Calculated properties

As measured, GaN (P63mc) has a refractive index of 2.5 (298 K). When hexagonal gallium mononitride (on the r2SCAN structure) is calculated with hybrid DFT (HSE06) (remark: on the structure from r²SCAN, of the electrons alone, at long wavelengths), the index of refraction is 2.26 and the birefringence is 0.0325.
Experiment gives HoFeO3 (Pnma) a size of the birefringence of 0.042 (orthorhombic perovskite, at 633 nm). We ran RPBE on holmium ferrite perovskite (remark: of the electrons alone, at long wavelengths) and found that its index of refraction is 3.16 and its birefringence is 0.166.
When Na2IrO3 (sodium iridate) in C2/m, no. 12 is calculated with LAK, the formation enthalpy is -1.48 eV atom⁻¹.
We ran AM05 on LiGdF4 in I41/a and found that its total magnetic moment per atom is 1.17 μB/atom.
We ran rev-vdW-DF2 on Heusler Ni2HfAl in Fm-3m, no. 225 and found that its Ni spin moment is 0.00 μB.
When Fe4N (Pm-3m) is measured, a = 3.79 Å (cubic). We ran r2SCAN+D3 on gamma′-Fe4N in Pm-3m and found that its a is 3.779 Å.
When wolframite-type zinc tungsten oxide (on the r2SCAN structure) is calculated with r2SCAN with independent particles and HSE06's gap, the ion-clamped dielectric constant is 4.92.
Experimentally, Re3B (Cmcm) has a = 2.89, b = 9.313, c = 7.258 Å (diffraction, on the paper's own axes). When Re3B in Cmcm is calculated with vdW-DF-cx, the a is 2.888 Å, the lattice constant b is 9.353 Å and the lattice parameter c is 7.281 Å.